Dy2Mn12P7 in P-6 by r²SCAN → mean atomic volume 14.1 Å³/atom
HfNiPd6 in P4/mmm by r²SCAN+SOC → nickel orbital moment m_orb for S ∥ c 0.081 Bohr magnetons, orbital moment of Ni for a-axis magnetisation 0.092 Bohr magnetons
Cs2VIBr5 in I4mm by r²SCAN+U+rVV10 → 5p-projected electron count per Cs site in the occupied bands 6.0, band center ε_5p − E_VBM of occupied Cs states -7.03 eV, 3d-projected electron count per V site in the occupied bands 3.4, band center ε_3d − E_VBM of occupied V states -2.66 eV, 5p-projected electron count per I site in the occupied bands 5.4, band center ε_5p − E_VBM of occupied I states -1.17 eV
GaPO4 in I-4 by r²SCAN shifted to the HSE06 gap → RI at 589 nm (polarization ⊥ c) 1.54, n_c(589 nm) 1.53; vs expt.: GaPO4 (P3121): refractive index = 1.599 (single crystal, in the basal plane), refractive index = 1.611 (single crystal, along c)